rhombohedral Ir4Cu3 (R3); HSE06; calculated VBM–CBM gap 0.0 eV
double perovskite strontium aluminum niobate, biaxially strained by +3% in the (111) plane, cell otherwise fixed; LC-ωPBE; calculated VBM–CBM gap 9.9 eV
wurtzite zinc telluride, shear strain of +1.12% between the [0001] and [1-100] directions; BEEF-vdW; calculated VBM–CBM gap 1.0 eV [experiment: ZnTe (P63mc): band gap 2.3 eV (nanostructure, micro-photoluminescence of single nanowires at room temperature)]
monoclinic Sn2Si3C3 (Pm); HSE06; calculated VBM–CBM gap 0.0 eV